CrF3 in No. 167 by r2SCAN -> mean atomic volume 11.6 A^3/atom
omeiite (OsAs2) in No. 58 by optB88-vdW -> mean atomic volume 17.5 A^3/atom; vs experiment: volume = 16.66 Å³/atom (298 K, diffraction)
palmierite-type V2Ba3O8 by HSE06 -> mean atomic volume 15.9 A^3/atom; vs experiment: volume = 15.70 Å³/atom (diffraction)
C15 Al2Y by r2SCAN+rVV10 -> mean atomic volume 20.1 A^3/atom